Calculated properties

At the hybrid DFT (HSE06) level, InBPSb (space group Pmm2) shows a heat of formation of 0.03 eV/atom. According to rSCAN, BiAuCaSr (space group F-43m) has a calculated bandgap of 0.49 eV. According to DFT (r2SCAN), AuAg2RbS2 (space group C2/m) has a direction-averaged hole mass m_h (harmonic mean) of 0.562 m_e. At the DFT-LDA level, RhMnTiGe (space group F-43m) shows a volume per atom of 12.6 Å^3/atom. According to r2SCAN+rVV10, Zn5STe4 (space group I-4) has a volume per atom of 26.1 Å^3/atom. At the DFT (PBEsol) level, Mg3ZnZr4Rh4 (space group I4mm) shows a calculated bandgap of 0.00 eV. At the DFT (PBEsol) level, SnPt2TiCa (space group I-4m2) (remark: without LO-TO splitting) shows a top zone-centre optical mode of 243 cm⁻¹. According to PET-OMAD-S (machine-learned potential), PdK2S2 (space group Cmc2_1) has a Hill shear modulus of 14.44 GPa, a VRH Young's modulus of 38.01 GPa, a highest Γ-point phonon frequency of the simulation cell of 323.0 cm⁻¹, a Hill-averaged Poisson ratio of 0.316, a longitudinal sound velocity v_l (polycrystalline) of 3.976 km/s and a polycrystalline shear wave velocity of 2.061 km/s. Experiment gives Mg2SiO4 (Pnma) a volume of 10.34 Å³/atom (diffraction). According to DFT (r2SCAN), Mg2SiO4 (space group Imma) has a volume per atom of 9.6 Å^3/atom. At the DFT (r2SCAN) level, RhCo5 (space group P4/mmm) (on the lattice of RhCu5) shows an average nearest-neighbor distance ⟨d_NN⟩ of 2.521 angstrom and a mean distance d_avg of the 12 nearest atoms from the Co site of 2.554 angstrom. According to r2SCAN+D3(BJ), PtSnTiS6 (space group P3m1) has a volume per atom of 20.4 Å^3/atom. According to r2SCAN+D3(BJ)-ATM, BiLu2SbO8 (space group C2) has an effective mass of electrons of 0.39 m_e. At the DFT (PBEsol) level, Sn6AuNi5 (space group R-3) (under 8 GPa pressure) shows a softest optical mode frequency at q = 0 (negative if unstable) of 69.91 cm⁻¹. At the PBEsol+DMFT level, Ti4Ga2CN (space group P-3m1) shows a calculated bandgap of 0.00 eV. According to r2SCAN-L, Ca4Ba2P2SbAs (space group I4mm) has a heat of formation of -1.19 eV/atom. In experiments on unstrained InS (Pnnm), the electron mobility is 50 cm²/(V s) (single crystal, 295 K, Hall mobility, Hall effect). At the PBEsol on HSE06 bands with spin–orbit coupling level, indium monosulfide (space group R-3m) (-3% biaxial strain parallel to (0001)) (remark: doubtful) shows a directionally averaged electron mobility at room temperature of 398.5 cm²/Vs, a directionally averaged electron mobility in the plane of the applied strain at room temperature of 349.5 cm²/Vs, a cross-plane electron mobility (normal to the strained plane, 300 K) of 496.5 cm²/Vs, a directionally averaged hole mobility at room temperature of 45.16 cm²/Vs, a mean in-plane hole mobility at room temperature (plane of strain) of 9.301 cm²/Vs and a μ_h,⊥ (⊥ to strained plane, T = 300 K) of 116.9 cm²/Vs.